First-principles data

formula & space group & system & observed & functional & remark & result \\
\hline
C2HgN2S2 & C2/m & at 0.5 GPa & - & HSE06+D3 & - & theoretical lowest direct bandgap 3.575 eV \\
cubic Cs$_2$NaGaBr$_6$ & Fm$\bar{3}$m & fixed Cs$_2$NaInBr$_6$ cell & - & DFT-HSE06 & - & theoretical lowest direct bandgap 2.695 eV \\
InGaZnO4 & Imma & - & InGaZnO4 (R-3m): band gap = 3.5 eV (single crystal) & HSE03 & - & theoretical lowest direct bandgap 3.130 eV \\
orthorhombic ordered K$_2$Si$_{0.5}$Ge$_{0.5}$P$_2$ & I222 & [001] axis strained by +2%, remaining dimensions unchanged & - & MGGAC & - & theoretical lowest direct bandgap 2.190 eV \\
Hg2Mg3S4Se & R3m & - & - & DFT-r2SCAN & - & theoretical lowest direct bandgap 0.574 eV \\
PbAt2 & P63mc & +2.4% uniaxial strain along [11-20] & - & DFT-HSE06 & - & theoretical lowest direct bandgap 2.116 eV \\
RbScTe2 & R-3m & - & - & DD-PBE0 & - & theoretical lowest direct bandgap 2.104 eV \\
InAlSb2 & P-4m2 & at 2 GPa & - & DFT-PBEsol & - & theoretical lowest direct bandgap 0.743 eV \\
monoclinic SnBr$_2$ & C2/m & - & SnBr2 (Pnma): band gap = 3.4 eV (powder, 300 K, diffuse reflectance) & DFT-HSE06 & - & theoretical lowest direct bandgap 2.761 eV \\
orthorhombic Cu$_2$SiS$_3$ & Cmc2$_1$ & - & Cu2SiS3 (Cc): band gap = 2.56 eV (powder) & TASK & - & theoretical lowest direct bandgap 2.128 eV \\
SnCdZnO3 & P-3m1 & - & - & HISS & - & theoretical lowest direct bandgap 2.412 eV; VRH shear modulus G 31.97 GPa; isotropic Young's modulus in the Voigt–Reuss–Hill (VRH) scheme 89.43 GPa; C$_{11}$ 173.6 GPa; C$_{12}$ 136.5 GPa; C$_{13}$ 113.5 GPa \\
Li2NbSbO6 & R-3 & on the lattice of Li2NbBiO6 & - & r2SCANh & - & theoretical lowest direct bandgap 4.357 eV \\
BeHF & I212121 & -1% biaxial strain in the (100) plane & - & MS1 & - & theoretical lowest direct bandgap 7.100 eV \\
tetragonal OsGa$_3$ & P4$_2$/mnm & - & - & Hartree-Fock+SOC & - & theoretical lowest direct bandgap 6.241 eV \\
tetragonal ordered Mg$_{0.5}$Zn$_{0.5}$Se & P$\bar{4}$m2 & - & - & DD-r2SCANH & - & theoretical lowest direct bandgap 3.427 eV \\
trigonal Mg$_2$Al$_2$Se$_3$Te$_2$ & P$\bar{3}$m1 & - & - & SCAN & - & theoretical lowest direct bandgap 2.589 eV \\
In3AsSb2 & P-4m2 & - & - & r2SCANh & doubtful: the k-mesh, or the interpolation on it, may be too coarse & theoretical lowest direct bandgap 0.290 eV \\
rhombohedral B$_7$P$_2$Bi$_3$Sb$_2$ & R3m & P = 7.5 GPa & - & Hartree-Fock & - & theoretical lowest direct bandgap 6.335 eV \\
defect chalcopyrite CdIn$_2$Te$_4$ & - & - & smallest direct gap = 1.25 eV & PBEsol+D3 & - & theoretical lowest direct bandgap 0.830 eV \\
rhombohedral TiSiC$_2$ & R3m & +1% axial strain in the [0001] direction & - & DFT-HSE06 & - & theoretical lowest direct bandgap 2.158 eV \\
Ga2InAsS3 & Cm & - & - & DFT-HSE06 & - & theoretical lowest direct bandgap 1.598 eV \\
MgLaCuP2 & P3m1 & -2.4% biaxial strain in the (11-20) plane & - & OFR2 & - & theoretical lowest direct bandgap 1.220 eV \\
rhombohedral ordered Ge$_{0.5}$Si$_{0.5}$C & R3m & [1$\bar{1}$00], [0001] shear strain component = +1.2% & - & GFN1-xTB (tight binding) & - & theoretical lowest direct bandgap 1.868 eV \\
hexagonal ZrS$_2$ & P6$_3$mc & (0001) biaxial strain, ε = -3% & - & HSE06+D3 & - & theoretical lowest direct bandgap 2.503 eV; strain energy 22.94 meV/atom; avg. in-plane stress (+ = tension) -5.367 GPa \\